1. (001)-oriented monoclinic KHgSe surface (space group C2/m), 14.5 Å thick: PBEsol theoretical band gap 0.81 eV
2. orthorhombic Mg₃MoN₄ (space group Pmn2₁), substitutional P on the N site (site 3 of 3), 1/16 substitution: HSE06 theoretical widest gap near the Fermi level 3.215 eV, theoretical gap between filled and empty levels 3.215 eV
3. stannite Cu₂CdSnSe₄, substitutional Ti on the Cu site, 1/10 substitution: r2SCAN (remark: doubtful: the moment doesn't fit the electron count, so bands are partly filled on this k-mesh) net spin moment of the cell 1.753 μB, largest spin moment on one atom 1.349 μB
4. tetragonal Pb₂HfRuO₆ (space group I4/m): HSE06 theoretical band gap 0.00 eV
5. tetragonal ZnAl (space group P4/mmm), substitutional Cd on the Zn site, 1/16 substitution: HSE06 density of states within about 0.4 eV of the Fermi level 0.298 states/eV per atom
6. Rb2CaBr4 (space group C2/m): r2SCAN theoretical widest gap near the Fermi level 4.876 eV, theoretical gap between filled and empty levels 4.876 eV
7. Bi2Fe4O9 (space group Pbam): PBEsol (remark: not the ground state) density of states within about 0.4 eV of the Fermi level 0.585 states/eV per atom, spin polarisation near the Fermi level -61.74 %, largest spin moment on one atom 3.446 μB [experiment: ordered moment = 3.52 μB (single crystal, for Fe, 15 K, single-crystal neutron diffraction)]
8. orthorhombic Ba₃Sr₅Ca₂Zn₂ (space group Imm2): PET-OMat-S (machine-learned potential) volume 46.3 Å³ per atom
9. tetragonal Ta₇W (space group P4̄m2): EAM (force field) transverse speed of sound in a polycrystal 1.956 km/s, elastic Debye temperature 249.0 K
10. (100)-oriented tetragonal Nb₃Ru₄Cu surface (space group I4/mmm), 6.6 Å thick: r2SCAN mean distance to the nearest neighbour 2.585 Å, distance between the film's outermost nuclei 4.549 Å, shortest distance between two atoms 2.522 Å
11. triclinic Sb₆Se₄S₂Te₃ (space group P1̄): r2SCAN+D3(BJ) theoretical band gap 0.75 eV
12. (100)-oriented tetragonal IrPd₃ surface (space group I4/mmm), 3.9 Å thick: r2SCAN density of states within about 0.2 eV of the Fermi level 1.844 states/eV per atom
13. MoPt₅, (010) slab, roughly 12 Å in thickness, outermost Pt sites occupied by Ni: v2-sregTM density of states within about 0.2 eV of the Fermi level 1.186 states/eV per atom
14. (100)-oriented tetragonal Ni₇GaP₂ surface (space group I4/mmm), 7.2 Å thick: WC work function 4.44 eV
15. SrCuTeF (space group P4/nmm), Y substituting for Sr, 25% Y: DD-RSH-CAM theoretical widest gap near the Fermi level 1.454 eV, theoretical gap between filled and empty levels 0.926 eV, net spin moment of the cell 1 μB, largest spin moment on one atom 0.366 μB
16. GeSbTe₃, substitutional As on the Ge site in a sheet, 25% As substitution: PBEsol (remark: doubtful) work function 4.80 eV
17. NbS (space group P3m1), Ce substituting for Nb, 1 in 18: r2SCAN (remark: doubtful: it includes the strain energy of another functional's geometry) substitution energy -0.51 eV
18. (001)-oriented orthorhombic NaCuF₃ surface (space group Pnma), 10.7 Å thick: SOGGA net moment 0.10 μB per atom
19. cubic Cr₃Ge (space group Pm3̄n), substitutional Si on the Ge site, 1/8 substitution: r2SCAN substitution energy -0.96 eV
20. orthorhombic Zr₃AlN (space group Cmcm), substitutional Hf on the Zr site (14-fold site), 16.7% Hf substitution: r2SCAN lattice constant a 3.358 Å, lattice constant b 11.56 Å, lattice constant c 8.941 Å, mean distance from the doped site to its 2 nearest neighbours 2.270 Å, change in volume per atom -0.788 %
21. trigonal Mg₃Y₃CuZnGa (space group P3), neutral Ga antisite on the Y site, vs. pure elements, 27 atoms/cell: PET-OMat-S (machine-learned potential) defect formation energy 1.21 eV
22. monoclinic HfMnO₄ (space group P2/c), substitutional F on the O site (next to 2 Hf and 1 Mn), 1/16 substitution: PBEsol+U (remark: not the ground state) net spin moment of the cell 13 μB, largest spin moment on one atom 3.756 μB
23. orthorhombic MgAl₂ (space group Fddd): r2SCAN+SOC density of states within about 0.4 eV of the Fermi level 0.398 states/eV per atom
24. (101)-oriented tetragonal Ca₃Al₂O₆ surface (space group I4/mmm), 10.8 Å thick: HSE06 theoretical band gap 4.12 eV